First-principles data

[Stillinger-Weber (force field)] trigonal Hg₂SSe (P3m1), (0001) plane strained biaxially by -1.2%: volume = 26 Å³/atom
[PET-MAD-S 1.6+D3(BJ) (machine-learned potential)] β-Si₃N₄: energy relative to the I-43d structure = -82.38 meV/atom
[rigid-ion Morse (force field)] MgO (Pm-3n): energy relative to the R-3m structure = 206.5 meV/atom
[PET-OMat-S (machine-learned potential)] trigonal GeSi₂ (P3m1): formation energy = 0.0 eV/atom
[PBE0] trigonal Al₂B₄N₅P (P3m1): calculated band gap = 1.7 eV
[PBEsol] TiTaRu2 (P4/mmm), -1% uniaxial strain along [001]: density of states within about 0.2 eV of the Fermi level = 0.782 states/eV per atom, mean Fermi velocity = 3.000 10⁵ m/s, energy relative to the unstrained cell = 0.441 meV/atom, uniaxial stress, positive in tension = -0.798 GPa
[PBE] RuMnSe4 (Cmmm): density = 6.295 g/cm³, mean distance to the nearest neighbour = 2.464 Å, lattice constant a = 8.103 Å, lattice constant b = 8.114 Å, lattice constant c = 3.787 Å, mean distance from the Se site to its 3 nearest neighbours = 2.468 Å
[PBE] C, 2D form, +1.2% in-plane biaxial strain: lowest optical phonon at the zone centre (negative if imaginary) = 875.5 cm⁻¹
[PET-MAD-S 1.6 (machine-learned potential)] rhombohedral tin lead selenide (SnPbSe₂) (R3̄m), -3.6% (101̄0) biaxial strain, out-of-plane dimension fixed: lowest optical phonon at the zone centre (negative if imaginary) = 50.90 cm⁻¹
[PET-OMat-S (machine-learned potential)] orthorhombic molybdenum ruthenium iridium oxide (MoRu₂IrO₈) (Cmm2): shear modulus (Hill average) = 96.52 GPa, Young's modulus (Hill average) = 254.5 GPa
[MACE-MPA-0 (machine-learned potential)] rhombohedral indium aluminum oxide (InAl₃O₆) (R3̄), ordering with R3̄ symmetry, 50% of pairs unlike: shear modulus (Hill average) = 101.8 GPa, Young's modulus (Hill average) = 262.2 GPa, highest zone-centre vibration of the computed cell = 735.2 cm⁻¹, energy relative to the R3 order with 50% unlike pairs = 24.43 meV/atom, Poisson's ratio (Hill average) = 0.288, longitudinal speed of sound in a polycrystal = 8.311 km/s
[r²SCAN] InGaAlP3 (P3m1), +3% biaxial strain in the (0001) plane, other dimensions held: calculated band gap = 1.2 eV
[PBEsol] TiNbO4 (Cmmm), +1% uniaxial strain along [001]: density of states within about 0.2 eV of the Fermi level = 0.614 states/eV per atom
[PW91] cubic Er (Fm3̄m): net magnetic moment = 2.6 μB/atom; vs measured: Er (hcp, P63/mmc): saturation moment per atom = 8.8 μB (in strong magnetic field)
[PBE] monoclinic Sn₃GeSi₂N₈ (Pm), +2% [001] uniaxial strain, lateral dimensions fixed: mean distance to the nearest neighbour = 1.863 Å, shortest distance from Ge to its first shell of neighbours = 1.844 Å, longest distance from Ge to its first shell of neighbours = 1.881 Å
[PBEsol] orthorhombic magnesium zinc selenide (MgZn₅Se₆) (Pmm2): transverse speed of sound in a polycrystal = 2.276 km/s, elastic Debye temperature = 266.7 K
[rVV10] monoclinic PdWS₂Se₂ (Cm): density of states within about 0.2 eV of the Fermi level = 0.533 states/eV per atom
[MACE-MPA-0 (machine-learned potential)] orthorhombic molybdenum tungsten niobium carbide (MoW₂NbC₄) (Pmm2): lowest optical phonon at the zone centre (negative if imaginary) = 138.3 cm⁻¹
[PBEsol] C15 ZrCo₂ (remark: doubtful: it includes the strain energy of another functional's geometry): formation energy = -0.4 eV/atom; vs measured: formation enthalpy = -107 kJ/mol (298 K, direct synthesis calorimetry)
[PBE] InBP2 (R3m), +2.4% biaxial strain in the (0001) plane, other dimensions held (remark: doubtful: the gap is so narrow that the bands may be crossed or inverted): calculated smallest direct gap = 0.166 eV
[HSE06] tetragonal Al₂AsSb (P4̄m2), same cell size and shape as Al₂PSb: calculated band gap = 1.4 eV
[LDA] trigonal TiZr₃Se₄Te₄ (P3m1) (remark: doubtful: it includes the strain energy of another functional's geometry): formation energy = -1.1 eV/atom
[PBE+D3(BJ)] monoclinic Nb₃MoS₅Se₃ (Cm) (remark: doubtful): density of states within about 0.4 eV of the Fermi level = 0.592 states/eV per atom
[PBE+D3(BJ)] trigonal WNbS₃Se (P3m1): volume = 19 Å³/atom